* TlAlAs2 (P4/mmm), at 3 GPa: PBE calculated band gap 0.0 eV
* cubic perovskite F3KMg (Pm-3m, cubic), +1% (110) biaxial strain, out-of-plane dimension fixed: HSE06@PBE calculated band gap 9.0 eV
* ordered Si0.5Ge0.25Sn0.25 (R3m, rhombohedral), [1-100] axis strained uniaxially by +1.6%: HSE06 calculated band gap 0.3 eV
* Mo2TaW5 (Pm, monoclinic), +2% (010) biaxial strain, out-of-plane dimension fixed: rev-vdW-DF2 calculated band gap 0.0 eV
* rock-salt PbTe (Fm-3m), +1% biaxial strain in the (001) plane, other dimensions held: WC calculated band gap 0.7 eV [experimental value: unstrained PbTe (rock salt, Fm-3m): band gap 0.32 eV (300 K, earlier experiment)]
* AlInO3 (Pm-3m, cubic), P = 9 GPa: PBE calculated band gap 0.0 eV
* 1T-SSeSn, biaxial ε∥ = -0.5%, (0001) plane: PBE+D3(BJ) calculated band gap 0.8 eV [experimental value: SSeSn (alloy, P-3m1): band gap 1.59 eV (nanostructure, diffuse reflectance)]
* alpha-quartz BeF2 (P3121): GW (G0W0@PBE) calculated band gap 12.9 eV
* tetragonal BiOI (P4/nmm), +1.6% biaxial strain in the (001) plane, other dimensions held: HSE06@PBE calculated band gap 2.2 eV [experimental value: unstrained BiOI (matlockite, P4/nmm): band gap 1.7 eV (approximate value)]
* Br3CoLa3 (Pm-3m, cubic): AM05 calculated band gap 0.0 eV
* Mo2SSeTe2 (P3m1, trigonal): PBE+D2 calculated band gap 0.2 eV
* CuPt-ordered In0.5Ga0.5P, P = 0.5 GPa: PBE calculated band gap 0.8 eV [experimental value: In0.5Ga0.5P (R3m) at ambient pressure: band gap 1.8 eV (spontaneously ordered sample, approximate value)]
* cubic perovskite BaO3Zr, biaxial ε∥ = -1.6%, (110) plane: GW (G0W0@LDA) calculated band gap 4.7 eV [experimental value: unstrained BaO3Zr (cubic perovskite, Pm-3m): band gap 5.3 eV]
* scheelite-type KTcO4 (I41/a), at 12 GPa: HSE06 calculated band gap 4.4 eV
* BrClN2Ti2 (Pmm2, orthorhombic), biaxial ε∥ = -1.5%, (001) plane: HSE06 calculated band gap 1.6 eV
* S3Se4Sn4Te (P3m1, trigonal): HSE03 calculated band gap 0.0 eV